1. Ga2AlPAs2(0 1 0) slab (space group Imm2, no. 44), 6.0 Å film: GLLB-SC calculated band gap 1.19 eV
2. TaNbC, slab cut parallel to the (11-20) plane, about 9 Å thick, with W for the outermost Ta: r2SCAN calculated band gap 0.00 eV
3. BiSbSe2Te (space group R3m, no. 160), 2D form, 3 layers: SCAN calculated band gap 0.55 eV; vs lab value: bulk BiSbSe2Te (tetradymite solid solution, R-3m): band gap = 0.3 eV (77 K, scanning tunneling spectroscopy)
4. ordered W0.5Mo0.5SeTe (space group Pm, no. 6), 2D form, 3 layers: PBE0@PBE calculated band gap 2.11 eV
5. ordered Al0.25In0.25Ga0.5P (space group I-42m, no. 121): GW (G₀W₀@PBE) calculated band gap 2.10 eV
6. ordered LiSn0.5Ge0.5NO (space group Pc, no. 7): PBE calculated band gap 2.33 eV
7. Li4Cl3Br (space group C2/m): HSE06@PBE calculated band gap 6.79 eV
8. ordered W0.5Mo0.5Te2 (space group C2/m, no. 12), 2D form, 1 layer: HSE06@PBE calculated band gap 1.61 eV